{"compound": "ordered Zn₀.₅Cd₀.₅Te", "space_group": "I-42d, No. 122", "method": "DFT-PBEsol", "theoretical bandgap [eV]": 0.89}
{"compound": "TeSe₃", "space_group": "P3₁21, No. 152", "method": "PBE+D3(BJ)", "modulus of rigidity (Hill average) [GPa]": 16.06, "VRH-averaged elastic modulus E [GPa]": 40.61, "elastic tensor component C11 [GPa]": 36.78, "elastic tensor component C12 [GPa]": 11.94, "elastic tensor component C13 [GPa]": 29.92, "elastic tensor component C33 [GPa]": 85.98}
{"compound": "Ca₆AsNSb₂", "space_group": "Fm-3m, No. 225", "method": "HSE06+D3(BJ)", "remark": "doubtful: it includes the strain energy of another functional's geometry", "ΔH_mix relative to Ca₃NSb (Pm-3m) and Ca₃AsSb (Pm-3m) [meV per atom]": -14.69}
{"compound": "ordered Ga₀.₂Al₀.₈As", "space_group": "Cm, No. 8", "system": "Si_As (next to 3 Al and 1 Ga), site fraction 1/15", "method": "WC", "remark": "doubtful: it includes the strain energy of another functional's geometry", "ΔE_sub [eV]": 1.91}
{"compound": "(110) ordered PbTe₀.₅S₀.₅ surface", "space_group": "P4/mmm, No. 123", "system": "film thickness 9.4 Å", "method": "DFT-r2SCAN", "ionization energy [eV]": 4.32}
{"compound": "LiOH", "space_group": "P4/nmm, No. 129", "method": "r2SCAN+D3(BJ)", "average volume per atom [Å^3/atom]": 8.3, "observed": "volume = 9.08 Å³/atom (diffraction)"}
{"compound": "(010) Al₅InAs₆ surface", "space_group": "Cm, No. 8", "system": "film thickness 6.1 Å", "method": "DFT-PBEsol", "⟨d_NN⟩ [Å]": 2.466, "slab thickness between the outermost nuclei [Å]": 4.800, "minimum nearest-neighbour distance [Å]": 2.441}
{"compound": "CuZnO2", "space_group": "P3m1", "system": "neutral Zn vacancy, 36-atom cell, from the pure elements", "method": "DFT (LDA)", "remark": "doubtful: it includes the strain energy of another functional's geometry", "formation enthalpy [eV]": 5.07}
{"compound": "β-Sn₃N₄", "system": "S_N (site 2 of 2), site fraction 1/16", "method": "DFT-PBE", "unit-cell parameter c [Å]": 3.540, "average distance from the impurity site to the 3 nearest atoms [Å]": 2.563, "relative change in volume per atom [%]": 1.667}
{"compound": "ordered Zr₀.₇₅Ti₀.₂₅N", "space_group": "P4/mmm, No. 123", "method": "DFT-r2SCAN", "cell length a [Å]": 3.198, "unit-cell parameter c [Å]": 9.025}
{"compound": "(001) wolframite NiWO₄ surface", "system": "film thickness 9.8 Å", "method": "PBE+U", "largest single-site spin moment (m_max) [μ_B]": 1.726}
{"compound": "(11-20) InAl₂P₃ surface", "space_group": "P3m1, No. 156", "system": "film thickness 8.0 Å", "method": "HSE06@PBE", "ionization energy [eV]": 6.03}
{"compound": "In6PtGe2O9", "space_group": "Fm-3m", "system": "neutral O vacancy (14-fold site), 36-atom cell, from the pure elements", "method": "MACE-MPA-0 (machine-learned potential)", "formation enthalpy [eV]": 2.92}
{"compound": "In₂PBr", "space_group": "Pmn2₁, No. 31", "system": "freestanding sheet, 1-layer", "method": "PET-OMat-S+D3(BJ) (machine-learned potential)", "energy of cleavage [J/m²]": 0.21}
{"compound": "WN2", "space_group": "P-6m2", "method": "DFT-PBE", "average volume per atom [Å^3/atom]": 9.6, "observed": "WN2 (R-3m): volume = 13.18 Å³/atom (diffraction)"}
{"compound": "CuPt-ordered AlGaAs2", "space_group": "R3m", "system": "(11-20) surface, 6.0 Å film", "method": "HSE06@PBE", "ionization energy [eV]": 5.54}
{"compound": "Al₂Rh", "space_group": "P4/mmm, No. 123", "system": "neutral Rhᵢ, 24-atom supercell", "method": "WC", "density of states N(E) averaged over approximately E_F ± 0.4 eV [states/eV per atom]": 0.353}
{"compound": "C", "system": "N_C in a sheet, site fraction 1/32", "method": "BLYP", "electron work function [eV]": 3.04}
{"compound": "Be₃ZnS₂Te₂", "space_group": "R3m, No. 160", "method": "DFT-PBE", "remark": "without LO-TO splitting", "maximum zone-center phonon frequency (no LO-TO splitting) [cm-1]": 588}
{"compound": "ordered PbSi₁.₂₅Ge₀.₇₅", "space_group": "P3m1, No. 156", "method": "rSCAN", "remark": "doubtful: it includes the strain energy of another functional's geometry", "E_f [eV per atom]": 0.32}
{"compound": "zinc-blende ZnS", "method": "DFT-PBE", "maximum phonon frequency at Γ (simulation cell) [cm-1]": 309.1}
{"compound": "HfSnO4", "space_group": "Cmmm", "system": "N substituting for O (next to 1 Hf and 2 Sn), 1 in 16", "method": "AM05", "remark": "doubtful: it includes the strain energy of another functional's geometry", "ΔE_sub [eV]": 4.81}
{"compound": "ordered Mg₂Ge₀.₅Si₀.₅O₄", "space_group": "P3m1, No. 156", "system": "neutral Va_Mg (site 1 of 2), 28-atom supercell", "method": "DFT-r2SCAN", "mean outward displacement of first-shell atoms from the defect site [Å]": 0.132, "displacement d_max of the most displaced host atom [Å]": 0.167}
{"compound": "Al2NP", "space_group": "P3m1", "system": "(11-20) surface, 3.5 Å film", "method": "DFT (LDA)", "conduction band minimum below the vacuum level [eV]": 3.28}